Calculated properties

With r²SCAN+U, we obtain for a neutral oxygen vacancy (VO) in sarcopside-type Ni3(PO4)2 (O-rich) a formation enthalpy of 4.87 eV.

Calculations on rhombohedral ZnMnCl4 (space group R-3m) with r²SCAN+U+rVV10 yield a magnetization M of 0.00 μB/atom.

Calculations on LuTiTaO6 (space group P21/c) with HSE06 yield a calculated band gap Eg of 5.19 eV.

With r²SCAN, we obtain for the (110) surface plane of cubic LiMg6ScO8 (space group Fm-3m) a specific surface energy of 2.58 J m⁻².

Calculations on the (001) surface plane of orthorhombic BaTa6O16 (space group Amm2) (another cut) with r²SCAN (remark: may be polar) yield a specific surface energy of 1.24 J m⁻².

With r²SCAN, we obtain for Ti4Ta2C5 (space group C2/m) an incompressibility of 231 GPa.

Calculations on LiHgPS4 (space group I-4) with r²SCAN yield an electron DOS mass of 0.52 m0, a hole density-of-states effective mass of 1.76 m0, a minimum energy separation to the next conduction band for states near the CBM of 0.81 eV, an electron effective mass in the lightest direction of 0.49 m0, a heaviest principal electron mass of 0.70 m0 and an energy of the lowest opposite-spin conduction state above the conduction band minimum of 0.00 eV.

Calculations on monoclinic ScAsTe3 (space group P2_1/m) with r²SCAN+rVV10 yield a density of 5.55 g/cm^3, an energy above the convex hull of competing phases of 18 meV/atom and an energy of cohesion of 3.66 eV atom⁻¹.

With r²SCAN+rVV10, we obtain for CoZrF6 (space group R-3) a magnetization M of 0.00 μB/atom.

With r²SCAN, we obtain for the (31-2) surface plane of monoclinic Ta3V7Si6 (space group Cm) a specific surface energy of 2.56 J m⁻².

With r²SCAN, we obtain for an interstitial cobalt atom (Co_i) in orthorhombic perovskite SrHfO3 (space group Pnma) an interstitial cobalt binding energy of -4.67 eV, a partial atomic volume of a single added Co atom of 10.4 Å^3 and a change in total magnetic moment of the cell on adding one Co atom of 1 μ_B.

Calculations on the (001) surface plane of triclinic Ba3SrCa2W2O12 (space group P1) with r²SCAN (remark: with the NH3 split) yield a NH3 adsorption energy at a metal or metalloid cation site of -1.12 eV.

With r²SCAN, we obtain for triclinic Cu8Ir(BC2N2)(BC4N4)7(CN)N (space group P1) an incompressibility of 52 GPa.

With r²SCAN, we obtain for orthorhombic RbAgZrS3 (space group Cmc2_1) a formation energy from the elements of -1.35 eV atom⁻¹.

With r²SCAN, we obtain for orthorhombic Fe2WO6 (space group Pbcn) a V/N of 10.5 Å³/atom. In experiments on it, the volume is 10.59 Å³/atom (diffraction).

Calculations on the (10-14) surface of Y2AsS (space group R-3m) with r²SCAN yield an E_vac − EF of 2.73 eV.

Calculations on the (001) surface plane of monoclinic YSc2AsTe3 (space group P2_1/m) with r²SCAN (remark: on (001), O next to Y, H to Te and Y) yield a r²SCAN barrier height Eb for dissociative chemisorption of gaseous H2O of 0.14 eV.

With r²SCAN+rVV10, we obtain for the (111) surface plane of tetragonal La2ZnBi4 (space group P-4m2) a specific surface energy of 0.84 J m⁻².

Calculations on tetragonal PtGa (space group P4/mmm) with r²SCAN yield a formation energy from the elements of -0.49 eV atom⁻¹. In the lab, PtGa (P213) shows a formation enthalpy of -114.6 kJ/mol (298 K, direct synthesis calorimetry).

With r²SCANh, we obtain for tetragonal Cu16MgCd7Sn8S32 (space group I-42m) a V/N of 21.1 Å³/atom.

Calculations on BiInTa2O8 (space group P-1) with HSE06 yield a calculated band gap Eg of 4.47 eV.

Calculations on monoclinic Ba8Au5 (space group C2/m) with r²SCAN yield a formation energy from the elements of -0.62 eV atom⁻¹.

With BEEF-vdW, on RPBE's structures, we obtain for the (0001) surface plane of trigonal Ir2Pt (space group P-3m1) an E_ads(O) from BEEF-vdW of 0.62 eV, an adsorption energy ΔE_ads of CO calculated with the BEEF-vdW functional of -1.90 eV and an oxygen adsorption energy minus CO adsorption energy calculated with the BEEF-vdW functional of 2.53 eV.

With HSE06+D3, we obtain for CuPN2 (space group I-42d) a V/N of 9.3 Å³/atom.

With r²SCAN+rVV10, we obtain for hexagonal GaSe (space group P-6m2) a formation energy from the elements of -0.68 eV atom⁻¹. As measured, it has a formation enthalpy of -159 kJ/mol, or -0.824 eV/atom (298 K).

Calculations on monoclinic Ag2Ga2Te3S (space group C2) with r²SCAN+rVV10 yield a magnetization M of 0.00 μB/atom.

With r²SCAN, we obtain for orthorhombic Mg3WN4 (space group Pmn2_1) a V/N of 12.8 Å³/atom.

Calculations on the (211) surface of La2Sc2O (space group P4/mmm) with r²SCAN+rVV10 yield a specific surface energy of 1.00 J m⁻².

Calculations on V2P3O10 (space group P21/m) with r²SCAN+rVV10 yield an elongation of the Wulff shape of 1.07, a flatness of the minimum-surface-energy crystal shape of 1.06, a Wulff area fraction of the main facet family of 23 %, a surface energy weighted by Wulff facet area fractions of 1.13 J m⁻², an energy of formation of a 5 nm nanocrystal of -2.378 eV atom⁻¹ and a sphericity of the equilibrium crystal shape of 0.943.

With the study of adsorption in HSE06+D4 (starting from r²SCAN's structures), we obtain for the (110) surface plane of tetragonal Rb2NiO2 (space group I4/mmm) a H adsorption energy (HSE06+D4) of -0.46 eV.

With r²SCAN, we obtain for the (001) surface of Sr2FeIrO6 (space group P-1) an E_vac − EF of 3.39 eV.

With PBE0, we obtain for InNbO4 (space group P2/c) a magnetization M of 0.00 μB/atom.